DFT results

[PBE] vanadium aluminum carbide MAX phase: density of states within about 0.2 eV of the Fermi level = 0.574 states/eV per atom
[PBE] Zr2Al3C4 (P63/mmc), +2% uniaxial strain along [11-20], other dimensions held: density of states within about 0.4 eV of the Fermi level = 0.117 states/eV per atom, energy relative to the unstrained cell = 5.573 meV/atom, uniaxial stress, positive in tension = 7.498 GPa
[PBE] tetragonal RhRe (P4/mmm, #123): formation energy = -0.06 eV per atom
[PBE] orthorhombic Ba2SbNbO6 (Pmm2, #25), in the Pb2SbNbO6 lattice: calculated band gap = 0.31 eV
[PBE] trigonal Al6CoNi3 (P3m1, #156), in the Ru3CoAl6 lattice: density of states within about 0.2 eV of the Fermi level = 0.426 states/eV per atom
[r2SCAN] AlInO3 (P63/mmc): hole mass (harmonic mean over directions) = 1.468 m_e
[revPBE] tetragonal Al4Pt (I4/m, #87) (remark: doubtful: it includes the strain energy of another functional's geometry): formation energy = -0.36 eV per atom
[WC] tetragonal V2Sc2GeSi (P4mm, #99): density of states within about 0.2 eV of the Fermi level = 0.936 states/eV per atom, spin polarisation near the Fermi level = 4.46 %, largest spin moment on one atom = 0.187 μB
[r2SCAN+D3(BJ)-ATM] InAl2Sb3 (P1), +1.5% uniaxial strain along [001]: hole mass (harmonic mean over directions) = 0.153 m_e, energy relative to the unstrained cell = 1.618 meV/atom, uniaxial stress, positive in tension = 1.136 GPa
[GLLB-SC] trigonal ZnCd3Se4 (P3m1, #156), shear strain of +4.5% between the [11-20] and [1-100] directions: electron effective mass = 0.10 electron masses
[PBE+D3(BJ)] triclinic InAl5As3P3 (P1, #1), [100] axis strained uniaxially by +1.2%: calculated smallest direct gap = 1.645 eV
[PBEsol] gallium telluride (GaTe), 2D form, in-plane εxx = εyy = -1%: mean distance to the nearest neighbour = 2.540 Å, height between the outermost atoms = 5.506 Å, shortest distance from Ga to its first shell of neighbours = 2.418 Å, longest distance from Ga to its first shell of neighbours = 2.671 Å
[PBEsol] chalcopyrite silver indium sulfide, under biaxial strain of +3% in the (110) plane: volume = 24.5 Å³ per atom; vs lab value: unstrained AgInS2 (I-42d): volume = 24.16 Å³/atom (diffraction)
[PET-MAD-S 1.6 (machine-learned potential)] hexagonal Be2Na2AsSb (P-6m2, #187): formation energy = -0.38 eV per atom
[PBE] LiTl2Bi3Se6 (C2/m), +1.5% biaxial strain in the (010) plane, other dimensions held: mean distance to the nearest neighbour = 2.990 Å, shortest distance from Tl to its first shell of neighbours = 3.223 Å, longest distance from Tl to its first shell of neighbours = 3.312 Å
[r2SCAN] rhombohedral YScO3 (R-3c, #167): calculated band gap = 3.93 eV; vs lab value: YScO3 (amorphous): band gap = 6.0 eV (film)